Calculations on Ba4FeMnO6 in No. 9 with DFT (r2SCAN) yield a magnetic moment of 0.08 μB/atom. Calculations on Co7Fe8Ni in No. 123 with DFT (PBE) yield a magnetic moment of 2.23 μB/atom. Calculations on Co3Fe4Ni in No. 139 (biaxially strained by +2.4% in the (100) plane) with DFT (r2SCAN) yield a magnetic moment of 2.33 μB/atom. As measured, unstrained FePt (L1_0, P4/mmm) has a saturation moment per atom of 1.7 μB (approximate value, magnetometry). Calculations on FePt in No. 221 (fixed CoFe cell) with DFT (PBE) yield a magnetic moment of 1.45 μB/atom. Calculations on Fe2TiV in No. 123 (under biaxial strain of +2% in the (001) plane, other dimensions fixed) with DFT (PBEsol) yield a magnetic moment of 0.18 μB/atom. Calculations on BCrFeSb in No. 31 with DFT (PBE) yield a magnetic moment of 0.92 μB/atom. With DFT-LDA, we obtain for Au3Co2Fe2 in No. 107 (fixed Fe2Co2Ni3 cell) a magnetic moment of 1.01 μB/atom. With MS2, we obtain for ReS4V in No. 187 (fixed WReS4 cell) a magnetic moment of 0.17 μB/atom. Calculations on CrF7Li2Mg in No. 46 with PBE+U yield a magnetic moment of 0.27 μB/atom. In the lab, unstrained AsMnRu (P-62m) shows a saturation moment per atom of 1.32 μB (powder, saturation magnetization). With LAK, we obtain for AsMnRu in No. 189 (biaxially strained by +3% in the (0001) plane) a magnetic moment of 1.56 μB/atom. Calculations on Mg4O16V6W in No. 217 with PBE+U yield a magnetic moment of 0.44 μB/atom. With DFT (PBE), we obtain for MnO6PdTi2 in No. 146 a magnetic moment of 0.48 μB/atom. Calculations on AlO6Sm2Ti in No. 123 with SCAN yield a magnetic moment of 1.10 μB/atom. With DFT (r2SCAN), we obtain for Br3Cl3Cs2Os in No. 42 a magnetic moment of 0.22 μB/atom. With DFT (r2SCAN), we obtain for NbO6TiV in No. 8 (biaxially strained by +3% in the (001) plane) a magnetic moment of 0.22 μB/atom. With SCAN, we obtain for O8Ti3W in No. 12 a magnetic moment of 0.16 μB/atom. With DFT-LDA, we obtain for W2V2S7Te in P3m1 a magnetic moment of 0.06 μB/atom. With DFT-LDA, we obtain for CsTiF3 in Pm-3m a magnetic moment of 0.40 μB/atom. Calculations on BiLa2O6Ti in No. 146 (2 GPa) with DFT (PBEsol) yield a magnetic moment of 0.10 μB/atom. With DFT (r2SCAN), we obtain for O4TaTi in No. 113 (under biaxial strain of -2.25% in the (001) plane, other dimensions fixed) a magnetic moment of 0.17 μB/atom. In the lab, BiCrO3 (C2/c) shows a saturation moment per atom of 0.01 μB (in a saturating field, approximate weak net moment of antiferromagnet, below 120 K). With DFT (PBEsol), we obtain for BiCrO3 in No. 155 a magnetic moment of 0.60 μB/atom. In experiments on Fe0.5Ni0.5 (alloy, Fm-3m), the saturation moment per atom is 1.56 μB (single crystal, 300 K, disordered, volume magnetization). Calculations on FeNi in No. 221 with DFT (PBE) yield a magnetic moment of 1.77 μB/atom. Calculations on Mg6MnO8 in No. 225 with DFT (PBE) (remark: doubtful) yield a magnetic moment of 0.20 μB/atom. Calculations on CoRu in No. 6 (biaxially strained by +0.75% in the (001) plane) with DFT (PBEsol) yield a magnetic moment of 0.44 μB/atom. With DFT-LDA, we obtain for F2FeO2Sb in No. 15 (biaxially strained by +1% in the (100) plane) a magnetic moment of 0.00 μB/atom. With DFT (PBE), we obtain for GeMnNiRu in No. 216 a magnetic moment of 1.06 μB/atom. With DFT (PBE), we obtain for layered perovskite O4RuSr2 in No. 139 a magnetic moment of 0.06 μB/atom. Calculations on Bi2RuFeO6 in R3 (+6.75% shear strain between [1-100] and [0001]) with DFT (r2SCAN) yield a magnetic moment of 0.49 μB/atom. With DFT (r2SCAN), we obtain for As4Cr3Ru in No. 10 a magnetic moment of 1.05 μB/atom. In the lab, FePd (disordered fcc, Fm-3m) shows a saturation moment per atom of 1.5 μB (298 K, atomically disordered). Calculations on FePd in R-3m with DFT (PBE) yield a magnetic moment of 1.62 μB/atom. Calculations on Mo3CrN4 in C2/m (+1.5% uniaxial strain along [0001]) with DFT (PBEsol) yield a magnetic moment of 0.00 μB/atom. With revPBE, we obtain for rutile-type F2Mn a magnetic moment of 0.00 μB/atom.